DFT results

crystal & space group & case & method & remark & result & measured \\
\hline
ordered Ba0.5Sr0.5(10-10) surface & P-3m1, #164 & 7.4 Å thick & DFT (r2SCAN) & - & mean distance to the nearest neighbour 4.242 Å; distance between the film's outermost nuclei 5.057 Å; shortest distance between two atoms 4.136 Å & - \\
Nb2CN & P-6m2, #187 & neutral N(C) center, 32 atoms per supercell, pure elements as reference & hybrid DFT (HSE06) & doubtful: it includes the strain energy of another functional's geometry & formation energy -1.4 eV & - \\
RbLiO(110) surface & Pnma, #62 & 9.2 Å thick & DFT (LDA) & doubtful: it includes the strain energy of another functional's geometry & surface energy 0.7 J/m² & - \\
CuAg3V4O12 & Immm, #71 & - & DFT-PBEsol & doubtful: the average over energy may be far from the value at the Fermi level itself, and can even change the other way & density of states within about 0.4 eV of the Fermi level 0.377 states/eV per atom & - \\
Ca3SnF2 & Cmcm, #63 & neutral V(F) center, 24 atoms per supercell, pure elements as reference & DFT (LDA) & doubtful: it includes the strain energy of another functional's geometry & formation energy 6.8 eV & - \\
orthorhombic CuGeO3 & Pmma, #51 & Ru(Ge) center, dopant: Ru, 12.5% & r²SCANh & not the ground state & calculated widest gap near the Fermi level 1.593 eV; calculated gap between filled and empty levels 1.593 eV; net spin moment of the cell 8 μB; largest spin moment on one atom 0.757 μB & undoped CuGeO3 (orthorhombic chain germanate, Pmma): band gap = 3.5 eV (optical absorption) \\
RuPt4Pd(110) surface & P4/mmm, #123 & 5.8 Å thick & MS-B86bl & - & work function 5.3 eV & - \\
LaNi2Zn5 & Immm & - & DFT-PBEsol & - & bulk modulus 90 GPa & - \\
La2Pd3PtAgGa3 & Cm, #8 & - & DFT (r2SCAN) & doubtful: it includes the strain energy of another functional's geometry & formation energy -0.8 eV per atom & - \\
V8Mo3WNi4 & I4/mmm, #139 & - & r²SCAN+rVV10 & - & calculated band gap 0.0 eV & - \\
Pd4BiAs3 & Imm2 & (010) surface, 12.0 Å film & DFT-PBEsol & - & density of states within about 0.2 eV of the Fermi level 0.491 states/eV per atom & - \\
CaCuPtO4 & Imma, #74 & - & LDA+U & - & largest spin moment on one atom 0.624 μB & - \\
rock-salt GaTe & - & - & DFT (LDA) & doubtful & density of states within about 0.4 eV of the Fermi level 0.469 states/eV per atom & - \\
MnFe7B8 & Cm, #8 & - & DFT-PBEsol & - & formation energy -0.5 eV per atom & - \\
MgLa2P2 & - & (100)-oriented slab, roughly 12 angstroms thick, using the ordered phase's crystallographic axes, outermost lanthanum atoms replaced by yttrium & HSE12s & - & work function 2.8 eV & - \\
Sr2Ag3In6 & P31m, #157 & neutral V(Sr) center, simulation box of 33 atoms & HISS & - & density of states within about 0.4 eV of the Fermi level 0.342 states/eV per atom & - \\
Mg3PtPd2Zn3 & P-62m, #189 & - & vdW-DF-cx & - & density of states within about 0.4 eV of the Fermi level 0.339 states/eV per atom & - \\
Ga3BNP3 & Cm & - & DFT-PBEsol & - & volume 15 Å³ per atom & - \\
GaAs & - & vanadium on the gallium site, site fraction 1/16 & hybrid DFT (HSE06) & - & calculated widest gap near the Fermi level 1.635 eV; calculated gap between filled and empty levels 1.635 eV; net spin moment of the cell 2 μB; largest spin moment on one atom 2.014 μB & undoped GaAs (zincblende, F-43m): band gap = 1.42 eV (297 K, earlier measurement quoted from literature) \\
HfTi2N4 & Cmcm & neutral He interstitial, 42-atom cell & HSEsol & - & density of states within about 0.4 eV of the Fermi level 0.032 states/eV per atom & - \\
Y3GaSe2 & Immm, #71 & - & HSEsol & - & calculated band gap 0.0 eV & - \\
CaMnAsH(100) surface & P4/nmm, #129 & 7.6 Å thick & hybrid DFT (HSE06) & doubtful & work function 3.5 eV & - \\
SiP & - & neutral V(Si) center in a sheet, P-rich limit, 64-atom supercell & PET-OMAD-S (machine-learned potential) & - & formation energy 1.2 eV & - \\
In6TeS2Se3 & Cm, #8 & nanosheet, 2 layers thick & HSE06+D3(BJ) & - & calculated smallest direct gap 1.893 eV; hole mass (harmonic mean over directions) 4.754 m_e & - \\